Simulation summary

Compound & Space group & System & experimental value & Method & Remark & Result \\
\hline
hexagonal rhenium tetraboride & P6$_3$/mmc & - & a = 2.93, c = 10.815 Å (hexagonal, puckered boron layers linked by B2 dumbbells, 300 K, synchrotron powder XRD) & BEEF-vdW & - & unit-cell parameter a 2.935 Å; length of lattice vector c 10.841 Å \\
spinel ZnCr2S4 & Fd-3m & - & - & r²SCAN+D4 & with HSE06's ε∞ & highest zone-centre mode frequency (LO/TO splitting included) 400 cm^-1 \\
hexagonal LuCo$_3$B$_2$ (lutetium cobalt boride) & P6/mmm & - & a = 4.959, c = 3.035 Å (diffraction) & HSE06 hybrid DFT & - & unit-cell parameter a 5.037 Å; length of lattice vector c 2.977 Å \\
orthorhombic iridium disulfide & Pnma & - & cohesive energy 4.77 eV per atom & r2SCAN meta-GGA & - & atomization energy per atom 4.86 eV per atom \\
rutile-type cobalt(II) fluoride & - & - & bulk modulus 108.7 GPa & r²SCAN+D4 & - & B$_0$ 121 GPa \\
rock-salt sodium iodide & - & - & formation enthalpy -69 kcal/mol, or -1.5 eV/atom (rock salt) & HSEsol & - & formation energy from the elements -1.41 eV per atom \\
orthorhombic dicalcium germanide & Pnma & geometry: r2SCAN & - & r²SCAN with spin-orbit coupling & - & theoretical lowest direct bandgap 0.60 eV \\
tetragonal Th$_3$Si$_2$ (thorium silicide) & P4/mbm & - & formation enthalpy -279.6 kJ/mol (298 K) & GGA-PBEsol & - & formation energy from the elements -0.68 eV per atom \\
tetragonal barium manganese arsenide & I4/mmm & - & a = 4.154, c = 13.415 Å (tetragonal ThCr2Si2-type, 10 K, neutron powder diffraction) & AM05 & - & unit-cell parameter a 4.009 Å; length of lattice vector c 13.032 Å \\
sulvanite Cu3VS4 & P-43m & - & band gap 1.55 eV (powder, optical spectroscopy) & DFT-LDA & - & theoretical electronic band gap 1.05 eV \\
magnesite (MgCO3) & R-3c & - & shear modulus 69.9 GPa (Brillouin scattering), Young's modulus 169.7 GPa (magnesite), Poisson's ratio 0.247 (magnesite), C11 259 GPa (ultrasonic), C12 75.6 GPa (magnesite, 298 K), C13 59.6 GPa (Brillouin spectroscopy) & SCAN & - & shear modulus (isotropic average) 74.1 GPa; tensile modulus (isotropic) 185 GPa; isotropic Poisson's ratio 0.248; C11 278 GPa; C12 78.6 GPa; C13 64.8 GPa \\
B2 TmZn & - & - & bulk modulus 70.7 GPa (300 K) & BLYP & - & B$_0$ 60 GPa \\
perovskite potassium cobalt fluoride & Pm$\bar{3}$m & - & refractive index 1.475 (at 589 nm) & RPBE & of the electrons alone, at long wavelengths & n 1.68; optical anisotropy Δn 0.000 \\
LaNiO2 & P4/mmm & - & a = 3.958, c = 3.363 Å (infinite-layer tetragonal, 300 K, powder XRD) & BEEF-vdW & - & unit-cell parameter a 4.003 Å; length of lattice vector c 3.385 Å \\
cubic chromium monosilicide & P2$_1$3 & - & volume 12.33 Å³/atom (diffraction) & MS2 & - & volume 12.1 Å^3/atom \\
fluorite-type lanthanum dihydride & Fm$\bar{3}$m & - & a = 5.663 Å (cubic, 0 K) & GGA-PBEsol & - & unit-cell parameter a 5.594 Å \\
monoclinic B$_6$Ba$_2$H$_4$O$_{13}$ & P2$_1$ & geometry: r2SCAN & - & r²SCAN with spin-orbit coupling & - & theoretical lowest direct bandgap 6.06 eV \\
rhombohedral thorium(IV) nitride & R$\bar{3}$m & - & volume 16.96 Å³/atom (diffraction) & PET-OMATPES (a learned potential that was trained on r²SCAN), at its own relaxed structure and not DFT's & - & volume 17.0 Å^3/atom \\
triclinic ruthenium tetraphosphide & - & - & band gap 0.64 eV (h, triclinic, powder, 400 to 550 K, thermal gap, twice the resistivity activation energy, resistivity vs temperature) & HSE06+D3 & - & theoretical lowest direct bandgap 2.18 eV \\
orthorhombic cesium lithium sulfate & Pnma & - & volume 16.19 Å³/atom (diffraction) & PBE0 & - & volume 16.6 Å^3/atom \\
NdScO3 & Pnma & - & a = 5.776, b = 8.003, c = 5.576 Å (orthorhombic perovskite, Pnma setting, powder X-ray diffraction, on the paper's own axes) & r²SCAN0 & - & unit-cell parameter a 5.774 Å; length of lattice vector b 7.984 Å; length of lattice vector c 5.559 Å \\
sphalerite-type cadmium telluride & - & - & formation enthalpy -24.33 kcal/mol (ZnS type, 298 K) & r²SCAN0 & - & formation energy from the elements -0.68 eV per atom \\
orthorhombic Cs$_2$ZnSn$_3$Se$_8$ (cesium zinc tin selenide) & P2$_1$2$_1$2$_1$ & - & - & HSE06, corrected for spin-orbit coupling & it relaxed far from the starting structure & formation energy from the elements -0.78 eV per atom \\
monoclinic cobalt diphosphide & P2$_1$/c & - & - & vdW-DF3-opt2 & - & volume 13.0 Å^3/atom \\